Calculated properties

Task: estimate the GFN1-xTB (tight binding) result for WMo2ReS8 [Pmm2] (-1.5% uniaxial strain along [001]) (remark: doubtful: it relaxed to a cell whose proportions differ from the given one's by over 8%).
Answer: mean atomic volume 17.3 A^3/atom

In experiments on ZnTe (F-43m), the volume is 28.22 Å³/atom (diffraction).
Q: What does PBE give for hexagonal ZnTe [P6_222]?
A: The mean atomic volume is 26.6 A^3/atom.

Q: What does PBE give for HgBiO2 [P4mm] (at 2 GPa)?
A: The mean atomic volume is 18.2 A^3/atom.

Q: What does LDA give for hexagonal Sc4CdSnC2 [P-6m2]?
A: The mean atomic volume is 17.4 A^3/atom.